Simulation summary

At the TPSS level, Ni₃Cu₃Sn₂ (space group Pmm2) ((001) plane strained biaxially by +0.5%) shows a density of states within about 0.2 eV of the Fermi level of 0.535 states/eV per atom.
At the LDA level, CdSnO₂ (space group P4mm) (at 4.5 GPa) shows a volume of 14.7 Å³/atom.
At the r²SCAN level, CrVO₃ (space group R3c) shows a largest spin moment on one atom of 2.810 μB.
According to PBE, Na₃CoO₃ (space group I4̄3m) (uniaxial [001] strain of -2.25%) has a volume of 15.7 Å³/atom. When unstrained Na3CoO3 (P-1) is measured, the volume is 13.78 Å³/atom (diffraction).
At the HSE06 level, AlNbO₄ (aluminum niobate) (space group P4̄m2) shows a computed band gap of 3.62 eV.
According to WC, ZrMoPt₄Si₆ (space group Pm) (uniaxial [001] strain of -0.75%) has a computed band gap of 0.00 eV.
At the r²SCAN level, HfCrN₂ (space group P3̄m1) shows a density of states within about 0.2 eV of the Fermi level of 0.260 states/eV per atom, a mean Fermi velocity of 4.970 10⁵ m/s, a spin polarisation near the Fermi level of 29.72 % and a largest spin moment on one atom of 2.508 μB.
According to PBEsol, Hf₂ZrSnO₈ (space group Pmm2) has a mean electron effective mass of 0.50 m_e.
At the r²SCAN level, W₃Mo (space group Pm3̄m) shows a volume of 16.2 Å³/atom.
At the PET-OMat-S (machine-learned potential) level, ZrSiC₂ (space group P3m1) ((0001) plane strained biaxially by +1.6%, remaining dimensions unchanged) shows an energy relative to the unstrained cell of 7.475 meV/atom and a mean in-plane stress, positive in tension of 5.349 GPa.
According to mBJ, In₃AlN₄ (space group Pm) (uniaxial [100] strain of -1%) has a computed smallest direct gap of 1.427 eV.
At the PW91 level, ZrCrN₂ (space group P6̄m2) shows a mean Fermi velocity of 1.717 10⁵ m/s.
According to LDA, a 2D form of NbReS₄ (under an in-plane biaxial strain of +1.6%) has an electron affinity of 4.98 eV.
According to optB88-vdW, MoP (molybdenum phosphide) (space group P6̄m2) (uniaxial [0001] strain of +0.8%) has a volume of 14.9 Å³/atom. When unstrained MoP (P-6m2) is measured, the volume is 14.35 Å³/atom (diffraction).
At the PBE level, a 2D form of Ba₃SO₆ shows a mean electron effective mass of 0.68 m_e.
At the PBEsol level, Sn₅Se₄Te (space group C2/m) shows a mean distance from the Sn site to its 6 nearest neighbours of 3.006 Å.
At the LDA level, LaBiFe₂O₆ (space group R32) shows a density of states within about 0.2 eV of the Fermi level of 0.676 states/eV per atom, a spin polarisation near the Fermi level of -61.32 % and a largest spin moment on one atom of 2.414 μB.
At the r2SCAN+D3(BJ) level, CuF₂ (copper(II) fluoride) (space group Pbca) (remark: doubtful) shows a lattice constant c of 5.487 Å.
At the LDA level, TaNb₄N₅ (space group R3̄m) (at 8 GPa) shows a density of states within about 0.2 eV of the Fermi level of 0.445 states/eV per atom.
At the r²SCAN level, a sheet of Hf2ZrS4Se2 (+0.8% uniaxial strain along a shortest lattice vector) shows an ionization energy of 6.40 eV.
At the RPBE level, ZrTi₃O₈ (space group Pm) shows a computed smallest direct gap of 3.262 eV.
According to PBE, Al2NP (space group P3m1) (-1% biaxial strain in the (11-20) plane) (remark: without LO-TO splitting) has a highest zone-center phonon frequency of 644 cm-1.
At the HSE06@PBE level, WMo₃Te₈ (space group P6̄m2) (uniaxial [112̄0] strain of -3%) shows a computed band gap of 1.06 eV.
According to PBEsol, zinc-blende GaSb (space group F-43m) (-1% biaxial strain in the (001) plane) (remark: without LO-TO splitting) has a highest zone-center phonon frequency of 227 cm-1. In experiments on GaSb (F-43m), the highest zone-centre phonon is 226 cm⁻¹ (by Raman scattering, on a bulk sample).
At the PBEsol0 level, sulvanite-type copper tantalum sulfide (space group P4̄3m) shows a computed smallest direct gap of 3.993 eV.
At the PBEsol level, Pd₅InAs (space group P4/mmm) ((001) plane strained biaxially by +3%, remaining dimensions unchanged) shows a mean distance to the nearest neighbour of 2.630 Å, a shortest distance from Pd to its first shell of neighbours of 2.536 Å and a longest distance from Pd to its first shell of neighbours of 2.906 Å.
At the Tersoff (force field) level, GeSi3 (space group Cm) (-1% uniaxial strain along [001]) shows an energy relative to the unstrained cell of 0.609 meV/atom and a uniaxial stress, positive in tension of -0.867 GPa.
According to PET-OMat-S+D3(BJ) (machine-learned potential), trigonal tellurium (space group P3₂21) (remark: without LO-TO splitting) has a highest zone-center phonon frequency of 136 cm-1. In the lab, Te (P3221) shows a highest zone-centre phonon of 140 cm⁻¹ (trigonal, 300 K, Raman scattering).
At the PBE0@PBE level, YLuAl₂O₆ (space group P3̄m1) ((101̄0) plane strained biaxially by +2%) shows a computed smallest direct gap of 6.352 eV.
According to PBE+D3(BJ), CuSn2Zn3O6 (space group Pmm2) (at 6 GPa) has a volume of 12.4 Å³/atom.
At the r²SCAN level, Sr2PbO3 (space group Immm) shows a density of states within about 0.2 eV of the Fermi level of 0.146 states/eV per atom.
At the HSE06 level, Li₇VAs₄ (space group C2/c) shows a computed band gap of 1.72 eV.